Calculations on cubic SrTiO3 [Pm-3m] with DFT (r2SCAN) yield a calculated E$_{gap}$ of 2.3 eV. As measured, SrTiO3 (Pm-3m) has a band gap of 3.31 eV (powder, diffuse reflectance).